Simulation summary

Crystal, Space group, measured, Functional, Result
CdGa₂GeN₄, Pmn2₁, -, r2SCANh, heat of formation -0.4 eV per atom
Cu₃HfTe₃I, R3m, -, HSE06 hybrid DFT, computed Eg^dir 2.26 eV
NaBH₄, P6₃mc, NaBH4 (Fm-3m): density 1.1 g/cm³, DFT (PBE), calculated density 1.01 g/cm^3; formation energy with respect to competing phases 9 meV atom⁻¹; E_coh 3.05 eV per atom
FeRuF6, P-1, -, r2SCAN+rVV10, calculated density 4.37 g/cm^3; formation energy with respect to competing phases 56 meV atom⁻¹; E_coh 4.32 eV per atom
ZnNiCo₃O₈, R3m, -, r2SCAN+U, calculated density 5.56 g/cm^3; formation energy with respect to competing phases 96 meV atom⁻¹
Ti₃Pt₃Sn₂Si, P3m1, -, r2SCAN meta-GGA, average volume per atom 19 A^3/atom
Cs2HfW3O12, R-3m, -, r2SCAN meta-GGA, calculated density 6.97 g/cm^3; formation energy with respect to competing phases 16 meV atom⁻¹; E_coh 6.29 eV per atom
BaAl₂Ge₄, I4/mmm, -, r2SCAN meta-GGA, calculated density 4.60 g/cm^3; formation energy with respect to competing phases 89 meV atom⁻¹; E_coh 3.80 eV per atom; N(EF) 0.19 per eV per atom
magnesiochromite (MgCr₂O₄), -, "density 4.43 g/cm³ (spinel, given as specific gravity)", r2SCAN+U, calculated density 4.39 g/cm^3
PbHfO3, R-3c, PbHfO3 (Pbam): volume 13.97 Å³/atom (diffraction), DFT (PBE), average volume per atom 14 A^3/atom
H₂PO₂Cl, P1, -, r2SCAN+D4, average volume per atom 15 A^3/atom
FeF₃, P4₂/mnm, -, r2SCAN+U, net spin moment 0.0 Bohr magnetons per atom